Simulation summary

r²SCAN+rVV10 run on VOCl (vanadium(III) oxychloride) [Pmmn, orthorhombic], nanosheet, 1 ML finished: largest spin moment on one atom = 1.512 μB
SevenNet-0 (machine-learned potential) run on HgAg3 [Pm-3m] finished: volume = 19.1 Å³/atom
DFT (r2SCAN) run on Ag5Pb2O6 [P-31m, trigonal], Sn_Pb, sublattice concentration 1/4 finished: lattice constant a = 5.915 Å, lattice constant c = 6.444 Å, mean distance from the doped site to its 6 nearest neighbours = 2.106 Å, change in volume per atom = -1.759 %
DFT (PBEsol) run on PtCu3 (010) [C2/m, monoclinic], t_film = 6.8 Å finished: work function = 4.68 eV
rSCAN run on LaAlO3 (LAO) [Imma, orthorhombic], Zn_Al, dopant: Zn, 25% finished: calculated widest gap near the Fermi level = 4.210 eV, calculated gap between filled and empty levels = 0.000 eV; vs experimental value: undoped LaAlO3 (perovskite, R-3c): band gap 5.6 eV
PBE+rVV10L run on 3R-MoSSe, nanosheet, 3-layer stack finished: cleavage energy = 0.37 J/m2
DFT (PBEsol) run on Ta2NbGe6 (001) [C222, orthorhombic], t_film = 6.7 Å finished: work function = 4.38 eV
WC run on rock salt titanium nitride (110), t_film = 9.0 Å finished: work function = 2.93 eV; vs experimental value: TiN (Fm-3m): work function 4.6 eV
HSEsol run on ordered W0.5Mo0.5S2 [P-6m2, hexagonal] finished: calculated widest gap near the Fermi level = 1.369 eV, calculated gap between filled and empty levels = 1.369 eV; vs experimental value: W0.5Mo0.5S2 (alloy, P63/mmc): band gap 1.4 eV (photoluminescence at ambient conditions)
DFT (PBEsol) run on Fe3Ni2 (100) [C2/m, monoclinic], t_film = 17.0 Å finished: mean distance to the nearest neighbour = 2.371 Å, distance between the film's outermost nuclei = 15.62 Å, shortest distance between two atoms = 2.283 Å
DFT-LDA run on 3R-tungsten disulfide, Se_S (site 1 of 2), sublattice concentration 1/24 (remark: doubtful: it includes the strain energy of another functional's geometry) finished: substitution energy = 0.96 eV
rev-vdW-DF2 run on Ge2SbAlS5 [P3m1, trigonal] finished: lattice constant a = 3.738 Å, lattice constant c = 15.24 Å, density = 4.089 g/cm³, mean distance to the nearest neighbour = 2.585 Å, mean spacing of the layers = 15.24 Å